Q: What does PET-MAD-S 1.6 (machine-learned potential) give for CsCl-type RhAl?
A: The formation enthalpy is -1.17 eV atom⁻¹.
Experimentally, it has a formation enthalpy of -212.7 kJ/mol (powder, direct synthesis calorimetry).

Task: estimate the HSE06 hybrid DFT result for Ti2GaC [R3m] (remark: doubtful: it includes the strain energy of another functional's geometry).
Answer: formation enthalpy -0.87 eV atom⁻¹

Task: estimate the HSE06 hybrid DFT result for intermetallic Pd₂Pt₂NiCu₃ [P4/mmm] ((2,2) superlattice) (remark: doubtful: it includes the strain energy of another functional's geometry).
Answer: formation enthalpy -0.21 eV atom⁻¹

Task: estimate the DFT (PBEsol) result for AuMnS2 [P2/c].
Answer: formation enthalpy -0.41 eV atom⁻¹

Task: estimate the optB88-vdW result for the lanthanum iron palladium antimonide LaFePdSb₂ [P4/nmm] (remark: doubtful: it includes the strain energy of another functional's geometry).
Answer: formation enthalpy -0.51 eV atom⁻¹

Q: What does WC give for intermetallic PdCd₂Cu₂Au₂ [Pmm2] ((1,1) superlattice) (remark: doubtful: it includes the strain energy of another functional's geometry)?
A: The formation enthalpy is -0.07 eV atom⁻¹.

Q: What does PET-OMat-S (machine-learned potential) give for intermetallic FeMoCoPt [P4/mmm] ((2,2) superlattice)?
A: The formation enthalpy is -0.12 eV atom⁻¹.

Q: What does r2SCAN meta-GGA give for intermetallic Y₂AlSn₂ [Immm]?
A: The formation enthalpy is -0.66 eV atom⁻¹.

Task: estimate the MACE-MPA-0 (machine-learned potential) result for intermetallic Co₃Ni [P4/mmm].
Answer: formation enthalpy 0.01 eV atom⁻¹

Q: What does DFT (PBEsol) give for layered LiNbO₂?
A: The formation enthalpy is -2.53 eV atom⁻¹.

Q: What does r2SCAN+D3(BJ) give for NbS2H [R3m]?
A: The formation enthalpy is -1.05 eV atom⁻¹.

Task: estimate the r2SCAN meta-GGA result for intermetallic LaYCd₆ [P4/mmm] ((1,1) superlattice) (remark: doubtful: it includes the strain energy of another functional's geometry).
Answer: formation enthalpy -0.33 eV atom⁻¹

Q: What does PET-MAD-S 1.6 (machine-learned potential) give for intermetallic CdPbZr₆ [P4/nmm] ((2,2) superlattice)?
A: The formation enthalpy is -0.16 eV atom⁻¹.

Q: What does DFT (PBEsol) give for Co1 Ge1 La1 P1 [P4/nmm]?
A: The formation enthalpy is -0.82 eV atom⁻¹.

Task: estimate the r2SCAN meta-GGA result for Cd2 K2 O4 Rb1 Tl1 [P4mm] ((1,1) superlattice).
Answer: formation enthalpy -1.07 eV atom⁻¹

Task: estimate the PET-OMAD-S (machine-learned potential) result for intermetallic InAu₂Bi [Amm2].
Answer: formation enthalpy -0.12 eV atom⁻¹

Q: What does r2SCAN meta-GGA give for intermetallic Ag₄Au₂InSn [P3m1] ((1,1) superlattice)?
A: The formation enthalpy is 0.05 eV atom⁻¹.

Q: What does MACE-MPA-0 (machine-learned potential) give for NaLiTiCrSe4 [P2] (2 + 2 superlattice)?
A: The formation enthalpy is -0.99 eV atom⁻¹.

Q: What does HSE06 hybrid DFT give for Ge1 Si1 Y1 [P6/mmm] ((3,3) superlattice)?
A: The formation enthalpy is -0.49 eV atom⁻¹.

Q: What does HSE06 hybrid DFT give for Sc2AsS [R-3m]?
A: The formation enthalpy is -1.84 eV atom⁻¹.

Q: What does r2SCAN meta-GGA give for intermetallic Zr₂TaBi [P4/mmm]?
A: The formation enthalpy is -0.18 eV atom⁻¹.

Q: What does HSE06 hybrid DFT give for the barium platinum indium germanide BaPtInGe₂ [I4mm]?
A: The formation enthalpy is -0.66 eV atom⁻¹.

Task: estimate the MACE-MPA-0 (machine-learned potential) result for intermetallic Ni₃Pt [I4/mmm].
Answer: formation enthalpy -0.07 eV atom⁻¹

Q: What does PET-OMAD-S+D3(BJ) (machine-learned potential) give for ordered HgGeSe₀.₅S₀.₅ [P2₁/m] ((2,2) superlattice)?
A: The formation enthalpy is -0.17 eV atom⁻¹.

Q: What does DFT-LDA give for the copper iron sulfide Cu₃FeS₄ [P4̄3m]?
A: The formation enthalpy is -0.38 eV atom⁻¹.

Q: What does DFT (PBEsol) give for Ba2 Mg1 S2 Se2 Sr1 [P2/m] ((2,2) superlattice)?
A: The formation enthalpy is -1.82 eV atom⁻¹.

Q: What does PET-OMAD-S (machine-learned potential) give for intermetallic WPd₄ [I4/m]?
A: The formation enthalpy is -0.16 eV atom⁻¹.

Q: What does DFT-LDA give for intermetallic MnRh [Pm3̄m] (remark: doubtful: it includes the strain energy of another functional's geometry)?
A: The formation enthalpy is 0.11 eV atom⁻¹.

Q: What does r2SCAN meta-GGA give for Y2MoO2 [I4/mmm]?
A: The formation enthalpy is -1.99 eV atom⁻¹.

Q: What does SevenNet-l3i5 (machine-learned potential) give for AuSn2 [Fm-3m]?
A: The formation enthalpy is -0.11 eV atom⁻¹.
Measurements on AuSn2 (ε, Pbca) find a formation enthalpy of -42.43 kJ/mol (273 K).

Task: estimate the optB86b-vdW result for intermetallic Nb₅V₅Cr₂ [Pmmm] ((1,1) superlattice) (remark: doubtful: it includes the strain energy of another functional's geometry).
Answer: formation enthalpy 0.08 eV atom⁻¹

Q: What does r2SCAN meta-GGA give for the calcium nickel copper silicide Ca₂Ni₃CuSi₂ [P3m1]?
A: The formation enthalpy is -0.50 eV atom⁻¹.